According to HSE06, α-GeS ([001] axis strained uniaxially by -0.8%) has a computed band gap of 1.76 eV. In experiments on unstrained GeS (orthorhombic, Pnma), the band gap is 1.65 eV (direct).
At the r²SCAN+D3(BJ) level, CsRb₇Te₄ (Pm) shows a computed band gap of 2.21 eV.
According to HSE06, MgAu2Se4 (I41/a) has a computed band gap of 0.73 eV.
According to mBJ, ScNbO4 (I41/a) (on the lattice of LuNbO4) has a computed band gap of 4.15 eV. In the lab, unstrained ScNbO4 (monoclinic wolframite-type, P2/c) shows a band gap of 4.8 eV (powder, UV-vis diffuse reflectance).
According to HSE06+D3(BJ), HfZrS₄ (C2/m) ([010] axis strained uniaxially by -1.5%) has a computed band gap of 1.58 eV.
At the HSE06 level, ScTiB4 (Immm) shows a computed band gap of 0.00 eV.
According to HSE06, Ta2WTi2C5 (P3m1) has a computed band gap of 0.00 eV.
According to HSE06, BaAg₂O₂ (I4₁/amd) has a computed band gap of 3.09 eV.
At the LDA level, RbKO₂ (C2/c) shows a computed band gap of 2.08 eV.
At the HSE06 level, SrRhSi (P4/nmm) shows a computed band gap of 0.00 eV.
At the HSE06 level, Hg2InAlI4 (P1) (+1.5% biaxial strain in the (001) plane) shows a computed band gap of 2.62 eV.
At the PBEsol level, ThOsH₆ (R3̄m) (6 GPa) shows a computed band gap of 1.94 eV.
According to HSEsol, Cu₂O (Cmcm) has a computed band gap of 1.88 eV. In experiments on Cu2O (Pn-3m), the band gap is 2.17 eV (yellow series).
According to HSE12s+SOC, Pb4Cd2S3Se3 (C2/m) has a computed band gap of 0.76 eV.
At the HISS level, Ti2Se (P63/mmc) (on the lattice of Hf2Se) shows a computed band gap of 0.00 eV.
At the evGW@r²SCAN level, Se (C2221) shows a computed band gap of 2.66 eV. Measurements on Se (P3121) find a band gap of 1.89 eV (300 K).
According to HSEsol+SOC, HfZrTiSe₆ (Cm) has a computed band gap of 0.41 eV.
According to HSE06, Ga₅N₂As₃ (Imm2) (lattice parameters set to Ga₅N₂P₃ values) has a computed band gap of 0.00 eV.
According to DD-RSH-CAM, Li2CdSnSe2Te2 (C2) has a computed band gap of 2.14 eV.
At the BLYP level, Sb2SO6 (C2/c) (-2.25% biaxial strain in the (010) plane) shows a computed band gap of 3.25 eV.
According to HISS, CaAu₂Si₂ (I4/mmm) has a computed band gap of 0.00 eV.
According to B3PW91, SnSi5 (Imm2) (-1.5% uniaxial strain along [001]) has a computed band gap of 1.26 eV.
According to HISS, W₃Fe (R3̄m) has a computed band gap of 0.00 eV.
According to HISS+SOC, KH₂N (Cm) has a computed band gap of 4.17 eV.